DFT results

Formula  Space group  System  measured  Method  V/N [Å^3/atom]
Ca5LaC2  No. 129  -  -  DFT (r2SCAN)  33.4
CsTlMnO3  No. 11  -  -  r2SCAN+U  22.5
CoFe2TcO6  No. 155  -  -  r2SCAN+U  10.4
FeSi-type MnSi  -  -  volume = 11.84 Å³/atom (diffraction)  DFT-PBE  11.5
marokite (CaMn2O4)  -  -  volume = 10.82 Å³/atom (20 K, diffraction)  r2SCAN+U+rVV10  10.8
Y2In  No. 194  -  volume = 28.26 Å³/atom (diffraction)  DFT-PBE  28.5
Ti6BiSb  No. 200  -  -  DFT (r2SCAN)  18.3
ordered Hf0.5Ti0.5Co3BeB  No. 191  NM calculation  -  DFT (r2SCAN)  10.3
Fe6SiP2  No. 174  -  -  DFT-PBE  11.3
LiCaP  No. 62  -  -  hybrid DFT (HSE06)  19.0
VReCl6  P-31c  -  -  r2SCAN+U+rVV10  22.9
ReCoSi  No. 74  -  -  DFT (r2SCAN)  11.6
LiMg4Ni3O8  No. 123  -  -  DFT (r2SCAN)  8.9
ordered Rb0.5Na0.5MnP  No. 99  -  -  DFT (r2SCAN)  23.1
K2GeAs2  Ibam  -  volume = 30.58 Å³/atom (diffraction)  r2SCAN+rVV10  30.2
Ni3TeO6-type Mn2FeWO6  -  -  -  DFT (r2SCAN)  11.1
RbAlAsH  No. 156  -  -  DFT (r2SCAN)  23.0
(C4H6O2)(Cl2)  No. 2  -  -  r2SCAN+D4  11.4
CoAlO2(OH)2  No. 11  -  -  r2SCAN+rVV10  7.1
MoO(PO4)  No. 85  -  MoO(PO4) (Cc): volume = 12.23 Å³/atom (300 K, diffraction)  DFT (r2SCAN)  11.8
CaMn4O5  No. 166  -  -  r2SCAN+U  11.5
Sm2MnSbO7  No. 74  -  -  r2SCAN+U  12.7
AgPbI3  No. 12  -  -  r2SCAN+rVV10  38.9
CO2 phase I  -  -  volume = 14.82 Å³/atom (150 K, diffraction)  DFT-PBEsol  16.3